First-principles data

Br3CsPb (space group R-3c), under biaxial strain of -3% in the (0001) plane | MACE-MPA-0+D3(BJ) (machine-learned potential) | volume per atom: 40.1 Å^3/atom; vs measured: unstrained Br3CsPb (Pnma): volume 39.83 Å³/atom (diffraction)
InNi5Te (space group P4/mmm) | hybrid DFT (HSE06) | volume per atom: 13.9 Å^3/atom
Cd3ZnS4 (space group P-43m) | PET-MAD-S 1.6 (machine-learned potential) | volume per atom: 23.8 Å^3/atom
Zn4SSeTe2 (space group P3m1) | r²SCAN+SOC | volume per atom: 24.8 Å^3/atom
AcN4VZn2 (space group I-42m) | DFT-PBEsol | volume per atom: 13.0 Å^3/atom
Al2BGaN4 (space group I-42m), under biaxial strain of -1% in the (001) plane | PET-OMAD-S (machine-learned potential) | volume per atom: 9.3 Å^3/atom
CaGa3Ru2 (space group P6/mmm) | MS2 | volume per atom: 17.2 Å^3/atom
LiPbRhTi (space group F-43m), [001] axis strained uniaxially by -0.5% | DFT (r2SCAN) | volume per atom: 16.0 Å^3/atom
Nb8NiRu3 (space group C2/m) | SevenNet-0 (machine-learned potential) (remark: doubtful: it relaxed to a cell whose proportions differ from the given one's by over 8%) | volume per atom: 16.8 Å^3/atom
AgZn5 (space group P-62m) | DFT (r2SCAN) | volume per atom: 14.5 Å^3/atom
Al2GaIn3P6 (space group Pmm2) | DFT (r2SCAN) | volume per atom: 22.9 Å^3/atom
Mg2Cd3S5 (space group R-3m) | DFT-PBEsol | volume per atom: 18.8 Å^3/atom
SbTlF6 (space group R-3) | SevenNet-l3i5 (machine-learned potential) | volume per atom: 23.0 Å^3/atom
AsCu2LaSi (space group I4mm) | r²SCAN+SOC | volume per atom: 17.7 Å^3/atom
BrCl2OV (space group C2/m) | HSE06+D3(BJ) | volume per atom: 20.8 Å^3/atom
AlGa2InSb4 (space group I-4), [110] axis strained uniaxially by +1% | DFT (r2SCAN) | volume per atom: 30.6 Å^3/atom
H6HfK2 (space group P-62m) | DFT (r2SCAN) | volume per atom: 12.5 Å^3/atom
AgGaSTe (space group Cc) | hybrid DFT (HSE06) | volume per atom: 25.9 Å^3/atom
MgPbSSe5Sn4 (space group Pm) | DFT (r2SCAN) | volume per atom: 27.0 Å^3/atom
CdS (space group P42/mnm), -3.6% uniaxial strain along [110] | PET-MAD-S 1.6 (machine-learned potential) | volume per atom: 26.2 Å^3/atom; vs measured: unstrained CdS (F-43m): volume 24.81 Å³/atom (diffraction)
Ti4V2CN (space group P-3m1) | MACE-MPA-0 (machine-learned potential) | volume per atom: 13.1 Å^3/atom
C2CaN2Se2 (space group C2/c), [010] axis strained uniaxially by +1.2% | PET-OMat-S (machine-learned potential) | volume per atom: 19.6 Å^3/atom
Al6CuPt4Rh (space group I4/mmm) | rev-vdW-DF2 | volume per atom: 14.4 Å^3/atom
As2Cd2O7 (space group C2/c) | DFT-PBEsol | volume per atom: 13.7 Å^3/atom; vs measured: As2Cd2O7 (C2/m): volume 13.55 Å³/atom (293 K, diffraction)
Co2Ge2Y (space group Fmmm) | DFT-PBEsol | volume per atom: 15.2 Å^3/atom
Cl4CsK2Tl (space group P2/m) | DFT-PBEsol | volume per atom: 33.3 Å^3/atom
AlAs3Ga3N (space group Pm) | r²SCAN+D3(BJ) | volume per atom: 18.9 Å^3/atom
Au9Hf2Ti (space group P-3m1) | DFT-PBEsol | volume per atom: 17.7 Å^3/atom
H2HfS (space group I4mm) | DFT (r2SCAN) | volume per atom: 11.6 Å^3/atom
BN3Sr3 (space group P4/mmm) | DFT (r2SCAN) | volume per atom: 17.5 Å^3/atom
Al2Ga4PSb5 (space group P3m1) | DFT-PBEsol | volume per atom: 27.3 Å^3/atom
Cl6HfLi2 (space group R-3) | HSE06+D3 | volume per atom: 23.0 Å^3/atom